Simulation summary

CuPt-ordered GaAlAs2 (R3m) by LDA -> calculated smallest direct gap 0.880 eV
ZnS (P6$_{3}$mc), initial space group P63mc, form 1 by PBE0@PBE -> calculated smallest direct gap 4.164 eV [lab value: ZnS (sphalerite, F-43m): band gap 3.6 eV (at Γ)]
ZrNCl, isolated sheet by HSE06@PBE -> calculated smallest direct gap 3.399 eV
Mg$_{2}$Cd$_{4}$Se$_{3}$Te$_{3}$ (P3m1), P = 1.5 GPa by RPBE+D3 -> calculated smallest direct gap 0.809 eV
TaNbO$_{5}$ (C2/m), P = 6 GPa by HSE06@PBE -> calculated smallest direct gap 3.812 eV
TiO2 (P42/mnm), on the lattice of SnO2 by r2SCAN+rVV10 -> calculated smallest direct gap 1.859 eV [lab value: unstrained TiO2 (rutile, P42/mnm): smallest direct gap 3.2 eV]
W$_{3}$MoSe$_{6}$Te$_{2}$ (Pmm2), +1.8% shear deformation between [010] and [001] by optB88-vdW -> calculated smallest direct gap 0.943 eV
Ga$_{2}$SeS (P-6m2), [11-20] axis strained uniaxially by -0.8% by PBE+D3(BJ) -> calculated smallest direct gap 1.067 eV
tetragonal ZrOS, [110] axis strained uniaxially by -3% by LDA -> calculated smallest direct gap 0.488 eV
Na$_{2}$CuP (Cmcm), [100] axis strained uniaxially by -1.2% by BLYP+D3 -> calculated smallest direct gap 0.856 eV
MgGeN$_{2}$ (R-3m), +2% (0001) biaxial strain by HSE06@PBE -> calculated smallest direct gap 3.700 eV [lab value: MgGeN2 (Pna21): band gap 4.28 eV (film, optical transmittance)]
Cd3Se2Te (P3m1), P3m1 order with 17% unlike pairs by r2SCAN+D4 -> calculated smallest direct gap 0.501 eV
Cd$_{3}$ZnS$_{3}$Se (R3m) by HSEsol -> calculated smallest direct gap 2.065 eV
LiH2OI (Cmcm) by PBEsol+D3 -> calculated smallest direct gap 3.801 eV
YCl$_{3}$, isolated sheet by revTPSS -> calculated smallest direct gap 5.284 eV
KF (Fm-3m), [111] axis strained uniaxially by +1.5% by GW (G0W0@LDA) -> calculated smallest direct gap 10.14 eV [lab value: unstrained KF (Fm-3m): band gap 10.8 eV]
MgSn$_{2}$O$_{3}$, isolated sheet, uniaxial strain ε$_{xx}$ = +2%, x ∥ shortest lattice vector by r2SCAN -> calculated smallest direct gap 2.748 eV
Ba$_{2}$ZrSnO$_{6}$ (Fm-3m), +3.6% shear deformation between [001] and [110] by HSE06@PBE -> calculated smallest direct gap 6.051 eV [lab value: unstrained BaZr0.5Sn0.5O3 (alloy, Pm-3m): band gap 4.2 eV (UV-vis diffuse reflectance at room temperature)]
GeSi$_{4}$C$_{5}$ (I-4) by HSE06 -> calculated smallest direct gap 2.987 eV
MgGeO$_{2}$ (P4/nmm) by rev-vdW-DF2 -> calculated smallest direct gap 0.944 eV
PbCdS$_{2}$ (Cm), P = 0.5 GPa by LAK -> calculated smallest direct gap 1.815 eV
Mo$_{2}$S$_{3}$Se, isolated sheet by PBE0@PBE -> calculated smallest direct gap 2.886 eV
SrCd$_{2}$P$_{2}$ (P-3m1) by HSE03 -> calculated smallest direct gap 1.292 eV [lab value: band gap 1.29 eV (a direct gap, at 298 K, by photoluminescence, on a powder)]
SnSi$_{4}$Ge$_{5}$ (I-4), [001] axis strained uniaxially by +0.8% by PBEsol -> calculated smallest direct gap 1.037 eV